Computed values

SrAuSb (space group P-6m2), [11-20] axis strained uniaxially by -0.8%; MACE-MPA-0 (machine-learned potential); atomic volume: 28.7 Å3/atom; vs experiment: unstrained SrAuSb (P63/mmc): volume = 27.40 Å³/atom (diffraction)
Sc$_2$TeS (space group P6$_3$/mmc); r2SCAN; electronic DOS in a window of about ±0.2 eV centered on the Fermi energy: 0.347 states/eV per atom
Hf$_3$PtSe$_6$Te$_2$ (space group P2/m); rVV10; K$_0$: 33 GPa
Pd$_2$NiSn (space group Fm-3m), cell parameters taken from Pd$_2$AgSn; r2SCAN; ⟨d$_{NN}$⟩: 2.793 angstrom; average distance from the Ni site to its 8 nearest neighbors: 2.793 angstrom
MgCdSSe (space group P3m1), at 1 GPa; r2SCAN; cell parameter a: 4.163 angstrom; c: 20.27 angstrom; density ρ: 4.056 g/cm^3; ⟨d$_{NN}$⟩: 2.534 angstrom; shortest Cd–neighbor distance in the first coordination shell: 2.531 angstrom; distance from Cd to its farthest first-shell neighbor: 2.605 angstrom
In5AlN6 (space group P-4m2); r2SCAN (remark: doubtful); lattice thermal conductivity in the c direction at room temperature: 45.19 W m-1 K-1
ScZrCoZn (space group P4mm), sheared by +1.5% between the [001] and [100] axes; HSE06; net magnetic moment μ: 0.24 μB per atom
In$_2$Al$_2$AsSb$_3$ (space group P3m1); vdW-DF3-opt1; atomic volume: 30.3 Å3/atom
Pb4Cd2Se3S3 (space group C2); r2SCAN; atomic volume: 25.9 Å3/atom
LaCd (space group Cmcm); HSE06; lowest optical-branch frequency at the BZ center (negative for an imaginary mode): 65.79 cm-1
Ba2Pd2Ag (space group C2/m); r2SCAN; electronic DOS in a window of about ±0.4 eV centered on the Fermi energy: 0.449 states/eV per atom; highest Γ-point phonon frequency of the simulation cell: 134.6 cm-1
GaBAsSb (space group Pmm2), at 3 gigapascals; r2SCAN; cell parameter a: 3.758 angstrom; lattice parameter b: 3.807 angstrom; c: 5.541 angstrom; density ρ: 5.806 g/cm^3; ⟨d$_{NN}$⟩: 2.264 angstrom; shortest Sb–neighbor distance in the first coordination shell: 2.286 angstrom
Pd$_8$Ga (space group I4/mmm); PBEsol; lowest optical-branch frequency at the BZ center (negative for an imaginary mode): 111.1 cm-1
Ti$_4$C$_3$N (space group Pm-3m); r2SCAN; cell parameter a: 4.301 angstrom; density ρ: 5.040 g/cm^3; ⟨d$_{NN}$⟩: 2.151 angstrom
hcp aluminum (space group P6$_3$/mmc), [0001] axis strained uniaxially by -1.6%; PBEsol (remark: without LO-TO splitting); highest-frequency Γ mode without LO–TO splitting: 337 cm-1
ZrNi$_2$Si$_2$ (space group I4/mmm); HSEsol; atomic volume: 13.2 Å3/atom; vs experiment: volume = 13.61 Å³/atom (diffraction)